DFT results

Formula; Space group; Case; Theory; Remark; Result; experiment
K5AuAs2; P63/mmc; -; DFT (PBEsol); -; volume per atom 33.6 Å³/atom; volume 34.15 Å³/atom (diffraction)
theta-aluminum(III) oxide; -; (001) biaxial strain, ε = +3%; PET-OMAD-S+D3(BJ) (machine-learned potential); -; lowest zone-center optical phonon frequency (negative if imaginary) 181.9 cm-1; -
C2 In2 Mn3 Ru3; P4mm; +2.4% shear deformation between [001] and [110]; DFT (PBEsol); -; "average nearest-neighbour interatomic distance 2.129 angstrom; d_min(Ru–first shell) 1.976 angstrom; longest Ru–X distance (X = first-shell neighbor) 2.087 angstrom"; -
Nb1 Se5 Ta1; I4mm; -; DFT (PBEsol); -; near-Fermi-level density of states (DOS, window half-width ≈ 0.2 eV) 0.523 states/eV per atom; -
Bi2 Eu1 Mg2; P-3m1; -; DFT (PBEsol); doubtful; "near-Fermi-level density of states (DOS, window half-width ≈ 0.2 eV) 0.343 states/eV per atom; spin polarisation in the vicinity of the Fermi level 89.05 %"; -
Mo1 S4 Se4 W3; Pm; -; r2SCAN+rVV10; doubtful: it includes the strain energy of another functional's geometry; formation energy per atom -0.81 eV per atom; -
H1 Si3; -; ultrathin sheet, +2% in-plane biaxial strain; PET-MAD-S 1.6 (machine-learned potential); -; lowest zone-center optical phonon frequency (negative if imaginary) 70.68 cm-1; -
Re1 V4 W3 Zr4; C2/m; under uniaxial strain of -2% in the [100] direction; PET-OMat-S (machine-learned potential); -; volume per atom 17.4 Å³/atom; -